Calculated properties

crystal  space group  system  method  remark  result  observed
Al₂MgGeN₄  Pm  sulfur replacing nitrogen (S_N) (next to 1 Al, 1 Ge and 2 Mg), 1 out of 16  hybrid DFT (HSE06)  -  calculated width of the largest electronic gap close to EF 1.611 eV; calculated E_gap (HOMO-LUMO) 0.758 eV; net spin magnetic moment per cell 1 μ_B; maximum atom-resolved spin moment 0.137 μ_B  -
ordered Cd₀.₅Hg₀.₂₅Zn₀.₂₅Se  Amm2  -  hybrid DFT (HSE06)  -  calculated width of the largest electronic gap close to EF 1.060 eV; calculated E_gap (HOMO-LUMO) 1.060 eV  -
Cd3SSeTe  Cc  Bi substituting for Te, 1 in 6  DD-RSH-CAM  doubtful: the run may have ended in a false, metastable or unconverged electronic or spin state  calculated width of the largest electronic gap close to EF 0.444 eV; calculated E_gap (HOMO-LUMO) 0.000 eV; net spin magnetic moment per cell 0.000 μ_B; maximum atom-resolved spin moment 0.000 μ_B  -
ordered Hf₀.₂Zr₀.₈Se₂  C2/m  neutral selenium self-interstitial (Seᵢ), 30-site supercell  optB88-vdW  -  calculated width of the largest electronic gap close to EF 0.496 eV; calculated E_gap (HOMO-LUMO) 0.496 eV  -
Cd₆S₂SeTe₃  Cm  neutral selenium-on-sulfur antisite defect (Se_S) (site 2 of 2), 36-site supercell  hybrid DFT (HSE06)  -  calculated width of the largest electronic gap close to EF 1.395 eV; calculated E_gap (HOMO-LUMO) 1.395 eV  -
AlN  Fm-3m  manganese replacing aluminum (Mn_Al), 1 out of 16  hybrid DFT (HSE06)  doubtful  calculated width of the largest electronic gap close to EF 1.595 eV  undoped AlN (wurtzite, P63mc): band gap 6.2 eV (298 K)
chalcopyrite AlCuS₂  -  iron replacing copper (Fe_Cu), 1 out of 8  DFT (r2SCAN)  -  calculated width of the largest electronic gap close to EF 0.974 eV; calculated E_gap (HOMO-LUMO) 0.974 eV  undoped AlCuS2 (chalcopyrite, I-42d): band gap 3.49 eV (direct)
Mg₂SiO₄  Fddd  aluminum replacing silicon (Al_Si), 1 out of 4  HSEsol  -  calculated width of the largest electronic gap close to EF 4.913 eV; calculated E_gap (HOMO-LUMO) 0.267 eV; net spin magnetic moment per cell 1 μ_B; maximum atom-resolved spin moment 0.197 μ_B  undoped Mg2SiO4 (forsterite, Pnma): band gap 8.4 eV (single crystal)
corundum-type In₂O₃  R-3c  iron replacing indium (Fe_In), 1 out of 16  hybrid DFT (HSE06)  -  calculated width of the largest electronic gap close to EF 2.647 eV; calculated E_gap (HOMO-LUMO) 2.647 eV; net spin magnetic moment per cell 5 μ_B; maximum atom-resolved spin moment 4.169 μ_B  undoped In2O3 (rhombohedral (corundum-type), from the matched diffraction card and hexagonal indexing, R-3c): optical gap 3.08 eV (powder, UV-visible absorption)
wurtzite BP  P63mc  Cl substituting for P, 1 in 36  hybrid DFT (HSE06)  -  calculated width of the largest electronic gap close to EF 0.744 eV; calculated E_gap (HOMO-LUMO) 0.000 eV  undoped BP (zinc blende, F-43m): band gap 2.0 eV
ordered Hf₀.₅Zr₀.₅O₂  I4₁md  neutral zirconium-on-hafnium antisite defect (Zr_Hf), 24-site supercell  DFT (PBEsol)  -  calculated width of the largest electronic gap close to EF 4.158 eV; calculated E_gap (HOMO-LUMO) 4.158 eV  -
3C-SiC  -  cadmium replacing silicon (Cd_Si), 1 out of 27  PBE0  -  calculated width of the largest electronic gap close to EF 0.858 eV; calculated E_gap (HOMO-LUMO) 0.000 eV; net spin magnetic moment per cell 2 μ_B; maximum atom-resolved spin moment 0.195 μ_B  undoped SiC (cubic 3C zincblende, F-43m): band gap 2.4 eV